Calculated properties

Crystal	Symmetry	Case	Method	Work function [eV]	measured
ThAgSn2(111)	P4/mmm	-	r2SCAN meta-GGA	3.84	-
Na2Sr2Ag15(01-12)	R-3m	-	DFT (PBEsol)	3.49	-
Nb8Fe(100)	Fmmm	-	r2SCAN+rVV10	4.58	-
In4As3S(103)	I-42m	-	r2SCAN+rVV10	4.10	-
Sb2AsTe(11-26)	R-3m	-	r2SCAN+rVV10	4.43	-
ZnAl(0001)	R-3m	-	r2SCAN+D4	4.25	-
MoCr2(211)	Fd-3m	spin-unpolarized	r2SCAN+rVV10	4.44	-
Sc5HfN5(201)	C2/m	-	r2SCAN meta-GGA	2.32	-
YPt2Si(100)	Pnma	-	r2SCAN meta-GGA	2.84	-
B20 MnSi(110)	P2_13	-	r2SCAN+rVV10	4.98	-
Pt2Si3(10-10)	P6_3/mmc	-	r2SCAN meta-GGA	4.93	-
Rb2HgAsBr6(211)	Fm-3m	-	r2SCAN+rVV10	4.69	-
Sc5Ga3	C2/m	(021) surface	r2SCAN meta-GGA	3.17	-
Au	Fm-3m	(111) surface	r2SCAN meta-GGA	5.21	work function = 5.31 eV ((111) face)
Y3PdO(001)	Cmcm	-	r2SCAN meta-GGA	2.87	-
OsAl3(10-10)	P6_3/mmc	-	r2SCAN meta-GGA	4.26	-
HfSb	P213	(100) surface	r2SCAN meta-GGA	4.05	-
W2Mo3Si3(301)	Ibam	-	r2SCAN meta-GGA	4.46	-
Sc3Sb2S(10-13)	P-3m1	-	r2SCAN+rVV10	3.68	-
CsCl-type ScPd(110)	-	-	r2SCAN meta-GGA	3.61	-
Pt8Si2B(511)	C2/m	-	r2SCAN meta-GGA	5.07	-
ScHf3N2(0001)	P-3m1	-	r2SCAN meta-GGA	4.64	-
Sc2GeAs(111)	Cmcm	-	r2SCAN meta-GGA	4.05	-
TaMo2Be2(210)	P4/mbm	-	r2SCAN meta-GGA	4.37	-